First-principles data

trigonal InGaAlSb<sub>3</sub> in P3m1
functional: PET-MAD-S 1.6 (machine-learned potential)
formation energy from the elements: -0.23 eV atom⁻¹

In2AlSb3 in P3m1
functional: DFT-PBE
remark: without LO-TO splitting
highest optical phonon frequency at Γ: 299 1/cm

tetragonal AlGa<sub>2</sub>P<sub>3</sub> in I-4m2
functional: DFT-r2SCAN
calculated smallest direct gap: 2.108 eV

tetragonal HfZrSi<sub>2</sub>O<sub>8</sub> in I-4m2
functional: optB88-vdW
mean atomic volume: 10.9 Å³ per atom

trigonal Al<sub>3</sub>PAs<sub>2</sub> in P3m1
functional: DFT (LDA)
orientationally averaged effective hole mass (harmonic average): 0.272 m₀

tetragonal Ag<sub>2</sub>In<sub>4</sub>Sn in I4mm
functional: SevenNet-0 (machine-learned potential)
remark: without LO-TO splitting
highest optical phonon frequency at Γ: 105 1/cm

monoclinic SnPtS<sub>2</sub>Se<sub>2</sub> in Pm
functional: PET-OMat-S+D3(BJ) (machine-learned potential)
Voigt–Reuss–Hill shear modulus: 29.99 GPa
Hill Young's modulus E<sub>H</sub>: 75.46 GPa
Poisson's ratio from the Hill-averaged bulk and shear moduli: 0.258

ZnGeN2 in R3m, +0.8% biaxial strain in the (0001) plane
functional: DFT-PBE
mean atomic volume: 12.3 Å³ per atom
measured: unstrained ZnGeN2 (Pna21): volume = 11.40 Å³/atom (diffraction)

Cd4S2SeTe in Pmm2
functional: rev-vdW-DF2
calculated E<sub>g</sub>: 0.00 eV

rhombohedral Y<sub>3</sub>AlO<sub>6</sub> in R-3
functional: HSE06@PBE
calculated E<sub>g</sub>: 6.19 eV

HgZnS2 in P3m1, -1.6% biaxial strain in the (0001) plane
functional: PBE0@PBE
calculated E<sub>g</sub>: 1.88 eV

orthorhombic ZrTaSiGe in Pmm2, 8 GPa
functional: MS2
mean atomic volume: 16.3 Å³ per atom

hexagonal Li<sub>3</sub>Bi in P6<sub>3</sub>/mmc
functional: GW (G₀W₀@PBE)
calculated smallest direct gap: 1.394 eV

cubic LiBaCl<sub>3</sub> in Pm-3m
functional: PBE+D4
calculated smallest direct gap: 4.342 eV

monoclinic In<sub>4</sub>Al<sub>2</sub>As<sub>5</sub>Sb in Cm, (100) in-plane biaxial strain of -1%
functional: DFT-HSE06
calculated smallest direct gap: 0.968 eV

hexagonal CaY<sub>6</sub>Li in P-6m2
functional: vdW-DF2
single-crystal elastic constant C33: 61.49 GPa
single-crystal elastic constant C44: 9.40 GPa